Simulation summary

At the r2SCAN level, V3Tc2C3 (space group I4/mmm, no. 139) shows a net spin moment of 0.00 μ_B/atom.
At the r²SCAN+rVV10 level, Rh2TeO6 (space group P-31m, no. 162) shows a density of 6.72 g/cc, a ΔE vs. competing phases of 78 meV/atom and a crystal binding energy relative to isolated atoms of 4.44 eV/atom.
At the r²SCAN+U level, LiCoMn3O8 (space group P213, no. 198) shows a bulk modulus B of 134 GPa.
At the r²SCAN+rVV10 level, SnOS (space group Pca21, no. 29) shows a net spin moment of 0.00 μ_B/atom.
At the the RPA on formation and cohesion (on r²SCAN's orbitals) level, CuAsF6 (space group R-3) shows a cohesive energy in the random-phase approximation of 3.25 eV/atom.
According to r2SCAN, Cm (space group P63/mmc) has a cell volume per atom of 31.4 A^3/atom.
According to r2SCAN, Ti7Mn4Co4Ga (space group P-43m, no. 215) has a net spin moment of 0.00 μ_B/atom.
According to r²SCAN+DMFT at 600 K, K5BaNb6O18 (space group P4/mmm, no. 123) has a percentage of magnetic-ion-derived states at the poorer edge of the DMFT gap E_g, reported as 0 if E_g is zero or set by a wide band of 0.00 %.
According to a learned potential, harmonic, on a structure that the potential relaxed and DFT didn't, TeO2 (space group P212121, no. 19) has a lowest zone-center optical phonon frequency (MLIP, imaginary shown as negative) of 40 cm-1, a MLIP highest zone-center phonon frequency without the non-analytical correction of 800 cm-1, a minimum phonon frequency over cell-doubling q-points with a machine-learned interatomic potential (negative values denote imaginary frequencies) of -11 cm-1, a wavenumber of the largest imaginary mode from a machine-learned force field (written as negative, 0 if absent) of -11 cm-1 and a MLIP maximum phonon frequency of 842 cm-1. Experimentally, TeO2 (alpha-TeO2 tetragonal, P41212) has a highest zone-centre phonon of 784 cm⁻¹ (single crystal, polarized Raman).
At the a learned potential, on a structure that the potential relaxed and DFT didn't level, HfOH (space group P-62m, no. 189) shows a volume after relaxation with a machine-learning interatomic potential instead of DFT of 8.89 A^3/atom, a ΔE_f with both energy and relaxation from an ML potential instead of DFT of -1.781 eV/atom and a MLIP energy above competing phases (MLIP-relaxed structure, no DFT relaxation) of 436 meV/atom.
According to r2SCAN, Ti2RuSi (space group Cm) has an enthalpy of formation of -0.79 eV/atom.
At the r²SCAN+U+rVV10 level, TiSnO2 (space group P2/m, no. 10) shows a cell volume per atom of 14.7 A^3/atom.
At the r²SCAN+U level, Al2Mo4O9 (space group C2/m, no. 12) shows a modulus of rigidity of 64 GPa and a modulus of elasticity in tension of 170 GPa.
At the r2SCAN level, Sr3Au2O4 (space group C2/m, no. 12) shows a density of 7.13 g/cc, a ΔE vs. competing phases of 49 meV/atom and a crystal binding energy relative to isolated atoms of 4.68 eV/atom.
At the r²SCAN+U level, Mg4Mo2O9 (space group C2/c, no. 15) shows a net spin moment of 0.13 μ_B/atom.
At the r²SCAN+U level, Y3TiO6 (space group Cmmm, no. 65) shows a cell volume per atom of 17.1 A^3/atom.
At the r2SCAN level, HgSe2S4 (space group C2, no. 5) shows a theoretical band gap of 1.45 eV.
At the r2SCAN level, MnScInAlO6 (space group P31m, no. 157) (remark: the magnetic order is undecided) shows a maximum atomic magnetic moment μ_max of 3.12 μ_B, a μ_0M_s of 0.14 T and a magnetic energy difference ΔE = E_other − E_FM (lowest-energy other order) of -117 meV per magnetic atom.
At the r2SCAN level, BeF2 (space group I-42d, no. 122) shows a density of 2.08 g/cc, a ΔE vs. competing phases of 7 meV/atom and a crystal binding energy relative to isolated atoms of 5.35 eV/atom. In experiments on BeF2 (amorphous), the density is 1.986 g/cm³ (298 K). In experiments on BeF2 (β-cristobalite, Fd-3m), the cohesive energy is 359.4 kcal/mol.
At the r2SCAN level, the (111) surface of ZrRh4Ir (space group P4/mmm) shows a γ_surf of 2.53 J/m².
According to r2SCAN, La2NbO4 (space group Cm) (remark: the magnetic order is undecided) has a maximum atomic magnetic moment μ_max of 0.10 μ_B, a μ_0M_s of 0.02 T and a magnitude of the spin polarisation P at the Fermi energy of 23 %.
At the r2SCAN level, ZrMo2N4 (space group Pbcm, no. 57) shows a density of 7.11 g/cc, a ΔE vs. competing phases of -152 meV/atom and a crystal binding energy relative to isolated atoms of 6.29 eV/atom.
At the r²SCAN+rVV10 level, Y2TaS5 (space group Pnma) shows an enthalpy of formation of -1.89 eV/atom.
At the r2SCAN level, FeTeSe (space group Pmn21) shows an enthalpy of formation of -0.16 eV/atom.
At the r2SCAN level, In3Ge2 (space group R-3m, no. 166) shows a density of 5.98 g/cc, a ΔE vs. competing phases of 156 meV/atom, a crystal binding energy relative to isolated atoms of 2.84 eV/atom and a D(E_F) of 0.36 per eV per atom.
According to PBEsol, Ti15MnC13 (space group R3m, no. 160) has an enthalpy of formation of -0.83 eV/atom.
According to r²SCAN+rVV10, ZnGa2O2 (space group P21/m, no. 11) has an enthalpy of formation of -1.36 eV/atom.
According to r2SCAN, MgSiO3 (space group Cc, no. 9) has a high-frequency dielectric constant ε_∞ (r2SCAN) of 2.35. Measurements on MgSiO3 (Pbca) find an electronic permittivity of 2.69 (along b, 60 K, polarised infrared reflectance).
According to r2SCAN, the (11-20) surface of BiUO4 (space group R-3m) has a γ_surf of 0.78 J/m².
According to r2SCAN, Ti2NbAl (space group Fm-3m, no. 225) has a density of 5.35 g/cc, a ΔE vs. competing phases of 53 meV/atom, a crystal binding energy relative to isolated atoms of 5.09 eV/atom and a D(E_F) of 0.83 per eV per atom.
At the r2SCAN level, Cs4AgI3 (space group Im-3m, no. 229) shows a net spin moment of 0.00 μ_B/atom.
At the HSE06+D3 level, MoSbO5 (space group P-1) shows a cell volume per atom of 12.4 A^3/atom.